Simulation summary

[HSE06+D3] gallium(II) sulfide [No. 166], shear strain of +2.25% between the [112̄0] and [0001] directions: computed smallest direct gap = 2.681 eV, energy relative to the unstrained cell = 0.224 meV/atom, shear stress = 0.134 GPa; vs measured: GaS (3-layer polytype, R-3m): band gap 2.55 eV (film, room-temperature photoluminescence)
[HSE06] Ga3AlP4 [P-4m2], on the lattice of Ga3AlAs4: computed smallest direct gap = 2.054 eV
[r2SCAN0] In₂YCsI₄Br₂ [No. 1], +1% [001] uniaxial strain: computed smallest direct gap = 3.950 eV
[PBEsol] GaRbTe₂ [No. 140]: computed smallest direct gap = 1.009 eV
[mBJ] B₅PAs₂Sb₂ [No. 44]: computed smallest direct gap = 0.974 eV
[HSE06] La2Mn2O3Te2 [I4/mmm], on the lattice of La2Mn2O3Se2: computed smallest direct gap = 2.174 eV, largest spin moment on one atom = 4.158 μB
[HISS] Pb₂GeSSe₂ [No. 44], with the lattice vectors of Pb₂SnSSe₂: computed smallest direct gap = 1.110 eV
[r2SCAN] BaWSe4 [I41/amd], -2% biaxial strain in the (001) plane: computed smallest direct gap = 1.201 eV
[DD-r2SCANH] HgMgSe₂ [No. 122], +1% [001] uniaxial strain: computed smallest direct gap = 2.016 eV
[mTASK] orthorhombic tin selenide [No. 62], -1.6% [100] uniaxial strain: computed smallest direct gap = 1.760 eV; vs measured: unstrained SnSe (orthorhombic layered Pmcn, Pnma): smallest direct gap 1.05 eV (300 K, polarised white-light reflection/transmission)
[Hartree-Fock] AlGaCaSe₂S₂ [No. 4], under biaxial strain of +1.6% in the (010) plane, other dimensions fixed: computed smallest direct gap = 8.882 eV
[r2SCAN50] ScSbF₆ [No. 12], with the lattice vectors of InSbF₆: computed smallest direct gap = 8.689 eV
[MS2] Zn₃Se₂Te [No. 44], -1.5% (001) biaxial strain: computed smallest direct gap = 1.321 eV
[rMS-RPBEl] As₄Se₃Te₃ [No. 8]: computed smallest direct gap = 0.442 eV
[revPBE0] Y₂MgF₈ [No. 12], +1.5% [010] uniaxial strain: computed smallest direct gap = 10.48 eV
[SCAN+rVV10] CdBe4S2Se3 [Imm2]: computed smallest direct gap = 2.614 eV
[r2SCAN] gallium(III) sulfide [No. 60]: computed smallest direct gap = 1.245 eV; vs measured: Ga2S3 (Cc): band gap 2.8 eV
[HISS] Li₂KF₃ [No. 71], -1.6% (010) biaxial strain: computed smallest direct gap = 10.80 eV, energy relative to the unstrained cell = 1.662 meV/atom, mean in-plane stress, positive in tension = -1.511 GPa
[DD-RSH-CAM] SrBrI [No. 12]: computed smallest direct gap = 6.519 eV; vs measured: SrBrI (Pnma): optical gap 5.7 eV (78 K)
[r2SCAN] Ga₂Sc₃N₅ [No. 166]: computed smallest direct gap = 1.996 eV
[HSE06] NaBe4As3 [R-3m]: computed smallest direct gap = 2.171 eV
[M08-SO] MgLiH₃ [No. 161], shear strain of +0.75% between the [112̄0] and [11̄00] directions: computed smallest direct gap = 8.016 eV
[HSEsol] Si₂SnGe [No. 9], +2% [001] uniaxial strain: computed smallest direct gap = 1.008 eV, energy relative to the unstrained cell = 3.891 meV/atom, uniaxial stress, positive in tension = 2.657 GPa
[HSEsol] CsKCd2As2 [P4mm]: computed smallest direct gap = 0.765 eV